Calculated properties

We ran PET-MAD-S 1.6 (machine-learned potential) on GaIn6As7 [R3m] and found that its lowest zone-centre optic mode frequency (negative when imaginary) is 24.43 cm-1, its average κ_L at 300 K is 15.11 W m⁻¹ K⁻¹, its κ_ph(300 K) perpendicular to the c axis is 15.14 W m⁻¹ K⁻¹, its lattice thermal conductivity in the c direction at 300 K is 15.06 W m⁻¹ K⁻¹ and its mean phonon thermal conductivity κ_ph at 300 K, excluding phonon-isotope scattering is 15.15 W m⁻¹ K⁻¹.
We ran HSE06 on FeVNb [Imma] (-1.2% biaxial strain in the (010) plane) and found that its lowest zone-centre optic mode frequency (negative when imaginary) is 92.41 cm-1.
We ran r2SCAN on ReK2RbO4 [I-4] (at 10 GPa) and found that its lowest zone-centre optic mode frequency (negative when imaginary) is 104.9 cm-1, its direction-averaged optical dielectric constant is 3.299, its n_∞ (orientational average) is 1.816 and its birefringence Δn (n_e − n_o) is -0.130.
We ran r2SCAN on MgPd2Sn [Fm-3m] and found that its lowest zone-centre optic mode frequency (negative when imaginary) is 96.40 cm-1.
We ran SevenNet-l3i5 (machine-learned potential) on ZrAuHg4 [P6/mmm] and found that its lowest zone-centre optic mode frequency (negative when imaginary) is 26.80 cm-1.
When GaAgAu2 [I4/mmm] is calculated with WC, the lowest zone-centre optic mode frequency (negative when imaginary) is 64.54 cm-1.
When LaHCl2 [P63/mmc] is calculated with r2SCAN+D3(BJ), the lowest zone-centre optic mode frequency (negative when imaginary) is 21.96 cm-1.
When yavapaiite-type SrGeP2O8 [C2/m] is calculated with r2SCAN, the lowest zone-centre optic mode frequency (negative when imaginary) is 58.48 cm-1, the direction-averaged optical dielectric constant is 2.803 and the n_∞ (orientational average) is 1.674.
When Ti3O [Cmmm] is calculated with PBEsol, the lowest zone-centre optic mode frequency (negative when imaginary) is 207.3 cm-1, the λ_e-ph is 0.259 and the average distance an electron travels between collisions at 300 K is 6.508 nm.
When Ga2ZnMgSr [I-4m2] (at 2 GPa) is calculated with HSE06, the lowest zone-centre optic mode frequency (negative when imaginary) is 96.89 cm-1.
When CaAl2Si2-type Cd2BaAs2 is calculated with r2SCAN, the lowest zone-centre optic mode frequency (negative when imaginary) is 57.24 cm-1 and the κ_ph(300 K) perpendicular to the c axis is 3.802 W m⁻¹ K⁻¹. Experimentally, it has a thermal conductivity of 2.83 W/(m K) (polycrystal, 295 K, laser flash).
When TiHf2SiC4 [P3m1] is calculated with PET-MAD-S 1.6 (machine-learned potential), the lowest zone-centre optic mode frequency (negative when imaginary) is 61.24 cm-1, the average κ_L at 300 K is 35.45 W m⁻¹ K⁻¹, the κ_ph(300 K) perpendicular to the c axis is 46.76 W m⁻¹ K⁻¹, the lattice thermal conductivity in the c direction at 300 K is 12.82 W m⁻¹ K⁻¹ and the mean phonon thermal conductivity κ_ph at 300 K, excluding phonon-isotope scattering is 36.81 W m⁻¹ K⁻¹.
We ran PET-OMat-S (machine-learned potential) on Al3Cu2AuZrSc2 [Amm2] and found that its lowest zone-centre optic mode frequency (negative when imaginary) is 103.5 cm-1.
We ran PBEsol on Ir3CoSb4Te4 [R3] (+1.2% biaxial strain in the (0001) plane) and found that its lowest zone-centre optic mode frequency (negative when imaginary) is 87.90 cm-1.
When GaInTe3 [Cmc21] (+4.5% uniaxial strain along [100]) is calculated with LDA, the lowest zone-centre optic mode frequency (negative when imaginary) is 24.77 cm-1.
We ran PBEsol on 15R-ZnS [R3m] (-3% uniaxial strain along [1-100]) and found that its lowest zone-centre optic mode frequency (negative when imaginary) is 46.71 cm-1, its direction-averaged optical dielectric constant is 6.058 and its n_∞ (orientational average) is 2.461. In the lab, unstrained ZnS (F-43m) shows a refractive index of 2.364 (at 600 nm, minimum deviation in a prism). In the lab, unstrained ZnS (zincblende, F-43m) shows an electronic permittivity of 5.
We ran PET-OMat-S (machine-learned potential) on TiVSiC3 [P3m1] and found that its lowest zone-centre optic mode frequency (negative when imaginary) is 101.1 cm-1.
We ran r2SCAN on Al6PAs2Sb3 [P3m1] (-1.5% biaxial strain in the (0001) plane) and found that its lowest zone-centre optic mode frequency (negative when imaginary) is 37.06 cm-1, its average κ_L at 300 K is 27.62 W m⁻¹ K⁻¹, its κ_ph(300 K) perpendicular to the c axis is 33.16 W m⁻¹ K⁻¹ and its mean phonon thermal conductivity κ_ph at 300 K, excluding phonon-isotope scattering is 27.98 W m⁻¹ K⁻¹.
We ran r2SCAN on Nb2Ta2CN [P3m1] (-2% biaxial strain in the (0001) plane) and found that its lowest zone-centre optic mode frequency (negative when imaginary) is 75.19 cm-1.
When Sr4AsBiO [I4mm] is calculated with MACE-MPA-0+D3(BJ) (machine-learned potential), the lowest zone-centre optic mode frequency (negative when imaginary) is 59.54 cm-1.
When Cu3Ca2Si [R-3m] is calculated with PET-MAD-S 1.6 (machine-learned potential), the lowest zone-centre optic mode frequency (negative when imaginary) is 97.83 cm-1.
When Ni2ZrSi2 [I4/mmm] (-1.2% biaxial strain in the (001) plane) is calculated with SevenNet-l3i5 (machine-learned potential), the lowest zone-centre optic mode frequency (negative when imaginary) is 142.2 cm-1.
When NiLaAs [P63/mmc] is calculated with r2SCAN, the lowest zone-centre optic mode frequency (negative when imaginary) is 78.09 cm-1.
When δ-Al3Pd2 is calculated with HSE06, the lowest zone-centre optic mode frequency (negative when imaginary) is 148.3 cm-1.